Benchmark for C14H14F2N2NiO10S2 (P-1)

Volume: calculated: r²SCAN+rVV10 9.59 Å³/atom | experiment: 10.09 Å³/atom (150 K, diffraction)